{"formula": "Na3AsS4", "sg": "I-43m", "xc": "r2SCAN+rVV10", "mean atomic volume [Å^3/atom]": 21.3}
{"formula": "BaSn", "sg": "Cmcm", "xc": "r²SCAN", "mean atomic volume [Å^3/atom]": 40.0, "experimental value": "volume 38.53 Å³/atom (diffraction)"}
{"formula": "Eu2Mo2O7", "sg": "Fd-3m", "xc": "r²SCAN", "mean atomic volume [Å^3/atom]": 13.0}
{"formula": "NaAcS2", "sg": "I41/amd", "xc": "r2SCAN+rVV10", "mean atomic volume [Å^3/atom]": 27.2}
{"formula": "rock-salt silver(I) fluoride", "sg": "Fm3̄m", "xc": "r²SCAN", "mean atomic volume [Å^3/atom]": 14.9, "experimental value": "volume 14.89 Å³/atom (diffraction)"}
{"formula": "Ge₄La₃Pd₄", "sg": "Immm", "xc": "r²SCAN", "mean atomic volume [Å^3/atom]": 20.6}
{"formula": "BaFeO3", "sg": "P4/mbm", "xc": "r²SCAN", "mean atomic volume [Å^3/atom]": 12.3, "experimental value": "BaFeO3 (R3m): volume 13.08 Å³/atom (293 K, diffraction)"}
{"formula": "RbScTe2", "sg": "R-3m", "xc": "r²SCAN", "mean atomic volume [Å^3/atom]": 34.3}
{"formula": "Cr₅Li₂₄Mn₇O₃₆", "sg": "P1", "xc": "r2SCAN+U", "mean atomic volume [Å^3/atom]": 8.3}
{"formula": "Lu3MgCo2", "sg": "P4/mmm", "xc": "r²SCAN", "mean atomic volume [Å^3/atom]": 20.7}
{"formula": "K2AlH4F", "sg": "P4/mmm", "xc": "r²SCAN", "mean atomic volume [Å^3/atom]": 15.9}
{"formula": "NiH₆C₄O₆", "sg": "P2₁/c", "xc": "r2SCAN+rVV10", "mean atomic volume [Å^3/atom]": 8.5, "experimental value": "volume 9.56 Å³/atom (298 K, diffraction)"}
{"formula": "ZrCuSiAs-type AsLaMnO", "xc": "r²SCAN", "mean atomic volume [Å^3/atom]": 19.2}
{"formula": "pseudobrookite cobalt dititanate", "xc": "r2SCAN+U", "mean atomic volume [Å^3/atom]": 11.5}
{"formula": "FeK₂LiO₃", "sg": "Cmme", "xc": "r²SCAN", "mean atomic volume [Å^3/atom]": 14.6}
{"formula": "In₅P₃S₃", "sg": "Cm", "xc": "r2SCAN+rVV10", "mean atomic volume [Å^3/atom]": 26.0}
{"formula": "MgMo₃S₄", "sg": "P1̄", "xc": "r²SCAN", "mean atomic volume [Å^3/atom]": 17.7}
{"formula": "vanadyl difluoride", "sg": "I4cm", "xc": "HSE06", "mean atomic volume [Å^3/atom]": 13.5}
{"formula": "cubic zinc sulphide", "xc": "HSEsol", "mean atomic volume [Å^3/atom]": 19.3, "experimental value": "volume 19.09 Å³/atom (diffraction)"}
{"formula": "B₃Cr₅", "sg": "I4/mcm", "xc": "r²SCAN", "mean atomic volume [Å^3/atom]": 9.0, "experimental value": "volume 9.18 Å³/atom (diffraction)"}
{"formula": "Te₄Zr₅", "sg": "I4/m", "xc": "r²SCAN", "mean atomic volume [Å^3/atom]": 25.4, "experimental value": "volume 24.74 Å³/atom (293 K, diffraction)"}
{"formula": "O₇TcY₃", "sg": "Amm2", "xc": "r²SCAN", "mean atomic volume [Å^3/atom]": 12.9}
{"formula": "Al₃C₃Ti", "sg": "P6₃/mmc", "xc": "r²SCAN", "mean atomic volume [Å^3/atom]": 10.9}
{"formula": "CGaMo₂ MAX phase", "xc": "PBEsol", "mean atomic volume [Å^3/atom]": 13.0}